Simulation summary

rhombohedral SrHfSbBi [R3m, No. 160] by optB88-vdW -> computed VBM–CBM gap 0.00 eV
orthorhombic BaCO3 [Pnma, No. 62], (0 0 1)-oriented surface, 4.4 Å thick by HSE06@PBE -> computed VBM–CBM gap 5.06 eV
SnGeBr2I2 [P2/m], sheet, 1 layer by HSE06@PBE -> computed VBM–CBM gap 2.40 eV
trigonal Te, (0001)-oriented surface, 10.0 Å thick by HSE06+D3(BJ) -> computed VBM–CBM gap 0.00 eV [experiment: bulk Te (P3121): band gap = 0.32 eV (300 K, direct)]
orthorhombic PdPt2Ni [Pmmm, No. 47] by PBE -> computed VBM–CBM gap 0.00 eV
tetragonal SnPb3O4 [I4mm, No. 107], atomically thin sheet, 1L by r2SCAN -> computed VBM–CBM gap 2.83 eV
NaCrF4 [P2/m] by HSEsol -> computed VBM–CBM gap 4.81 eV
monoclinic W2Mo2S5Se3 [Cm, No. 8], atomically thin sheet, 1L by HSE06@PBE -> computed VBM–CBM gap 2.30 eV
NiSi [Pmmn], (010) surface, 8.2 Å film by AM05 -> computed VBM–CBM gap 0.00 eV [experiment: bulk NiSi (Pnma): band gap = 0 eV (metallic, no gap)]
trigonal Ga2AlP2As [P3m1, No. 156], (11-20)-oriented surface, 3.9 Å thick by GLLB-SC -> computed VBM–CBM gap 3.20 eV
tetragonal Cs2LiSbCl6 [P4/mmm, No. 123] by PBEsol -> computed VBM–CBM gap 0.94 eV
rhombohedral CaGeSi [R3m, No. 160], (11-20)-oriented surface, 3.9 Å thick by r2SCAN -> computed VBM–CBM gap 0.18 eV
cubic AlN [F-43m, No. 216], (1 1 0)-oriented surface, 6.2 Å thick by PBE -> computed VBM–CBM gap 2.45 eV [experiment: bulk AlN (zincblende, F-43m): band gap = 5.4 eV (0 K)]
monoclinic Sc2InGa2N5 [Cm, No. 8] by PBE0 -> computed VBM–CBM gap 3.46 eV
orthorhombic CoNiSi2 [Pmc21, No. 26], (0 1 0)-oriented surface, 5.8 Å thick by LDA -> computed VBM–CBM gap 0.00 eV
rhombohedral Bi2Te3 [R-3m, No. 166], atomically thin sheet, 1L by LDA -> computed VBM–CBM gap 0.97 eV [experiment: Bi2Te3 (rhombohedral tetradymite, R-3m): band gap = 0.14 eV (film, 10 layers, 300 K, ARPES)]
cubic CsNaF3 [Pm-3m, No. 221] by SCAN -> computed VBM–CBM gap 0.00 eV
Ge2BiSbTe5 [Cm] by AM05 -> computed VBM–CBM gap 0.35 eV
monoclinic LaYSc2O6 [Cm, No. 8], (0 1 0)-oriented surface, 3.5 Å thick by HSE06 -> computed VBM–CBM gap 4.24 eV
tetragonal MgZnO2 [P-4m2, No. 115] by revPBE+D3(BJ) -> computed VBM–CBM gap 2.12 eV [experiment: MgZnO2 (alloy, P63mc): band gap = 4.5 eV (film)]
trigonal GeSi2C2Sn [P3m1, No. 156], (11-20)-oriented surface, 5.2 Å thick by PBE (remark: doubtful: the gap is so narrow that the bands may be crossed or inverted) -> computed VBM–CBM gap 0.02 eV
wurtzite AlP, (11-20)-oriented surface, 15.5 Å thick by HSE06 -> computed VBM–CBM gap 2.64 eV [experiment: bulk AlP (sphalerite, F-43m): band gap = 2.5 eV (298 K)]
CrSBr, atomically thin sheet by r2SCAN -> computed VBM–CBM gap 1.09 eV
Y4SeSTe4 [Imm2] by r2SCAN -> computed VBM–CBM gap 0.85 eV
In3AlGaN2Sb3 [Cm], (010) surface, 8.0 Å film by r2SCAN -> computed VBM–CBM gap 0.60 eV
HfZrP2ICl, atomically thin sheet by HSE06@PBE (remark: doubtful: the step to a band edge, which was taken from another method's bands, may not hold here) -> computed VBM–CBM gap 1.92 eV
rhombohedral HgZnTe2 [R3m, No. 160], (11-20)-oriented surface, 8.9 Å thick by PBEsol -> computed VBM–CBM gap 1.13 eV
anatase-type ZrO2 by LDA -> computed VBM–CBM gap 3.70 eV [experiment: ZrO2 (phase not stated): band gap = 5.8 eV (gate oxide)]
Sc2InN3 [P21/m] by HSE06 -> computed VBM–CBM gap 2.35 eV
WMoTe4 [C2/m], sheet, 1 layer by PBEsol -> computed VBM–CBM gap 1.08 eV
orthorhombic Ga2AlAs2Sb [Imm2, No. 44], (1 0 0)-oriented surface, 4.2 Å thick by HSE06@PBE -> computed VBM–CBM gap 1.66 eV
InAlP2, (11-20)-oriented film, ~8 Å thick ({110} of the parent cubic lattice), outermost P replaced by Sb by PBE -> computed VBM–CBM gap 1.35 eV